First-principles data

Crystal & Space group & Case & Theory & Remark & Result & lab value \\
\hline
GeBiSbTe4 & - & two-dimensional (2D) nanosheet, +2% biaxial strain in its plane & PET-OMAD-S (machine-learned potential) & - & ΔE vs. the undeformed cell 4.171 meV atom⁻¹; mean normal membrane stress (tension positive) 1.415 N/m & - \\
NbReS4 & - & sheet, +2.4% biaxial strain in its plane & DFT-PBE & - & average electron effective mass 1.30 m_0 & - \\
HfSnS$_{4}$ (hafnium tin sulfide) & Cm, monoclinic & - & DFT-PBEsol & - & formation energy from the elements -0.81 eV per atom & - \\
InSc$_{3}$O$_{6}$ (indium scandium oxide) & R$\bar{3}$, rhombohedral & - & MACE-MPA-0 (machine-learned potential) & - & C$_{44}$ 77.30 GPa & - \\
WMoO6 & I4/mmm & +1.5% biaxial strain in the (100) plane & DFT (LDA) & doubtful: the gap is so narrow that the bands may be crossed or inverted & calculated minimum direct energy gap 0.084 eV & - \\
ilmenite-type zinc metasilicate & - & - & DFT-PBEsol & doubtful: it includes the strain energy of another functional's geometry & formation energy from the elements -2.21 eV per atom & ZnSiO3 (phase not stated): formation enthalpy = -1260 kJ/mol (298 K) \\
FeCo2Ni & Cmmm & - & EAM (force field) & - & cell volume per atom 11.2 Å3/atom & - \\
intermetallic Li$_{6}$In$_{5}$Al & P3m1, trigonal & - & revPBE+D3(BJ) & - & calculated band gap E$_{g}$ 0.00 eV & - \\
Ti$_{2}$Ir$_{3}$Pt$_{3}$B$_{2}$ (titanium iridium platinum boride) & P4mm, tetragonal & at a pressure of 3 GPa & DFT-PBE & - & average DOS within approximately ±0.2 eV of the Fermi level 0.500 states/eV per atom & - \\
Na$_{2}$AgSbBr$_{6}$ & Fm$\bar{3}$m, cubic & - & HSE06@PBE & - & calculated minimum direct energy gap 2.713 eV & - \\
B2NSb & P3m1 & - & DFT-PBE & - & calculated band gap E$_{g}$ 0.00 eV & - \\
zinc arsenide & Pn$\bar{3}$m, cubic & - & RPBE & - & calculated band gap E$_{g}$ 0.00 eV & Zn3As2 (tetragonal): band gap = 0.93 eV (300 K) \\
TaSiC2 & P3m1 & P3m1 order with 38% unlike pairs & SevenNet-0 (machine-learned potential) & - & formation energy from the elements -0.16 eV per atom & - \\
Sn & Fm-3m & -2.4% uniaxial strain along [111] & PET-MAD-S 1.6 (machine-learned potential) & - & cell volume per atom 27.1 Å3/atom & unstrained Sn (I41/amd): volume = 27.05 Å³/atom (diffraction) \\
ordered Sn$_{0.25}$Ge$_{0.5}$Si$_{0.25}$O$_{2}$ & Cmmm, orthorhombic & -0.5% uniaxial strain parallel to [100] & DFT-PBEsol & - & ΔE vs. the undeformed cell 0.383 meV atom⁻¹; axial stress under uniaxial loading (tensile positive) -2.059 GPa & - \\
Sr2NI & R-3m & - & SevenNet-0 (machine-learned potential) & - & formation energy from the elements -1.19 eV per atom & - \\
SnGe$_{6}$Pb & Pm, monoclinic & -2% equibiaxial strain in (100) & GFN1-xTB (tight binding) & - & cell volume per atom 26.6 Å3/atom & - \\
GeSc$_{2}$Te$_{4}$ & - & two-dimensional (2D) nanosheet & PW91 & doubtful & workfunction 4.88 eV & - \\
hafnium disulfide & P6$_{3}$mc, hexagonal & - & optB86b-vdW & - & average electron effective mass 0.61 m_0 & - \\
rock-salt SrS & Fm-3m & +2% uniaxial strain along [001] & WC & doubtful & average electron effective mass 0.39 m_0 & - \\
intermetallic CoPtCu$_{2}$ & P2/m, monoclinic & - & DFT-PBE & - & net magnetization 0.46 Bohr magnetons per atom & - \\
BaMgSe$_{2}$ (barium magnesium selenide) & R$\bar{3}$m, rhombohedral & - & DFT-PBEsol & without LO-TO splitting & top zone-centre optical mode 235 cm-1 & - \\
NbSiC2 & P-4m2 & - & MACE-MPA-0 (machine-learned potential) & - & cell volume per atom 12.2 Å3/atom & - \\
A-lanthanum oxide & - & +2.25% equibiaxial strain in (0001) & PBE+D3(BJ) & - & cell volume per atom 16.8 Å3/atom & unstrained La2O3 (Ia-3): volume = 18.62 Å³/atom (diffraction) \\
Sn3SiO8 & Cmmm & +3% uniaxial strain along [001], other dimensions held & rigid-ion Morse (force field) & - & ΔE vs. the undeformed cell 13.48 meV atom⁻¹; axial stress under uniaxial loading (tensile positive) 12.65 GPa & - \\
hexagonal WC & P-6m2 & -4.5% biaxial strain in the (0001) plane & DFT (LDA) & - & average DOS within approximately ±0.2 eV of the Fermi level 0.140 states/eV per atom & - \\
intermetallic CoNiAl$_{2}$ & R3m, rhombohedral & - & DFT-PBEsol & - & intraband plasma frequency ω$_{p}$ (E ∥ c) 4.775 eV; ρ$_{0λ}$ averaged over transport directions 8.999 10⁻¹⁶ Ω m²; basal-plane resistivity scaling figure of merit (ρ$_{0λ}$) 8.123 10⁻¹⁶ Ω m²; ρλ figure of merit for c-axis transport 11.47 10⁻¹⁶ Ω m² & - \\
ordered In$_{0.5}$Ga$_{0.5}$S$_{0.5}$Se$_{0.5}$ & P$\bar{6}$m2, hexagonal & -0.75% equibiaxial strain in (0001) & PBE+D3(BJ) & - & lowest ω$_{opt}$(Γ) (< 0 if imaginary) 19.26 cm-1 & - \\
MoReSe3S & - & sheet, +1.2% uniaxial strain along a shortest lattice vector & PET-MAD-S 1.6 (machine-learned potential) & - & ΔE vs. the undeformed cell 1.607 meV atom⁻¹; in-plane uniaxial stress (+ tensile, − compressive) 0.765 N/m & - \\
intermetallic AgPd$_{2}$AuIn$_{2}$ & P3m1, trigonal & +1.6% equibiaxial strain in (11$\bar{2}$0) & DFT-PBEsol & - & calculated band gap E$_{g}$ 0.00 eV & - \\
InGa2As3 & I-4m2 & - & GFN1-xTB (tight binding) & - & cell volume per atom 24.5 Å3/atom & - \\
NbPt3Se8 & P2/m & - & PBE+D3(BJ) & - & cell volume per atom 20.8 Å3/atom & - \\